Calculated properties

1. Ga2AlAs3 (I-4m2): PET-OMat-S (machine-learned potential) V/N 23.7 A^3/atom
2. B2 ScCu: PET-MAD-S 1.6 (machine-learned potential) V/N 17.1 A^3/atom; vs measured: volume = 17.26 Å³/atom (diffraction)
3. half-Heusler yttrium platinum antimonide, 1 GPa: rSCAN V/N 23.6 A^3/atom; vs measured: YPtSb (F-43m) at ambient pressure: volume = 23.05 Å³/atom (diffraction)
4. rock-salt PbTe (Fm-3m): DFT (LDA) V/N 32.1 A^3/atom; vs measured: volume = 33.60 Å³/atom (diffraction)
5. LaIn3 (Pm-3m), [110] axis strained uniaxially by +4.5%: PET-OMAD-S (machine-learned potential) V/N 26.4 A^3/atom
6. wurtzite cadmium telluride, 1.5 GPa: PET-MAD-S 1.6 (machine-learned potential) V/N 34.0 A^3/atom; vs measured: CdTe (F-43m) at ambient pressure: volume = 34.01 Å³/atom (diffraction)
7. α-potassium hydrogen difluoride, 8 GPa: DFT (LDA) V/N 10.5 A^3/atom; vs measured: KHF2 (I4/mcm) at ambient pressure: volume = 13.68 Å³/atom (diffraction)
8. In2GaP3 (I-4m2): PET-OMAD-S (machine-learned potential) V/N 23.6 A^3/atom
9. Pd2In3 (P-3m1): DFT-PBEsol V/N 19.6 A^3/atom
10. beryllium carbide (Fm-3m), +0.8% (001) biaxial strain: DFT-PBE V/N 6.9 A^3/atom; vs measured: unstrained Be2C (Fm-3m): volume = 6.77 Å³/atom (diffraction)
11. CuZnO2 (I-42d): DFT-PBEsol V/N 11.5 A^3/atom
12. antifluorite Li2Te (Fm-3m), +2.4% uniaxial strain along [111]: DFT-PBE V/N 23.5 A^3/atom; vs measured: unstrained Li2Te (Fm-3m): volume = 22.93 Å³/atom (diffraction)
13. zinc-blende SiGe (F-43m), -1.5% biaxial strain in the (001) plane: DFT-PBEsol V/N 20.8 A^3/atom
14. zinc silicon nitride (R3m), +1.5% (11-20) biaxial strain: DFT-PBEsol V/N 10.6 A^3/atom
15. AuPd2InSn2 (P-3m1): DFT-PBEsol V/N 19.4 A^3/atom
16. BaSrPd4As4 (Cmmm): PET-OMat-S (machine-learned potential) V/N 21.1 A^3/atom
17. SiGe7 (P-43m): DFT-PBEsol V/N 22.4 A^3/atom
18. TaWN2 (P-6m2): DFT (LDA) V/N 10.2 A^3/atom
19. InAuCuSb (P3m1): PET-OMat-S (machine-learned potential) V/N 21.2 A^3/atom
20. SrCa (P4/mmm): DFT-PBEsol V/N 46.0 A^3/atom
21. rock-salt lead(II) selenide, 4 GPa: DFT (r2SCAN) V/N 27.6 A^3/atom; vs measured: PbSe (Fm-3m) at ambient pressure: volume = 28.71 Å³/atom (diffraction)
22. AlB2-type YB2 (P6/mmm): DFT-PBE V/N 12.1 A^3/atom; vs measured: volume = 11.98 Å³/atom (diffraction)
23. fluorite cadmium(II) fluoride, +0.8% (001) biaxial strain: MS2 V/N 13.3 A^3/atom; vs measured: unstrained CdF2 (Fm-3m): volume = 13.03 Å³/atom (diffraction)
24. SnSi3 (P-4m2): PW91 V/N 23.9 A^3/atom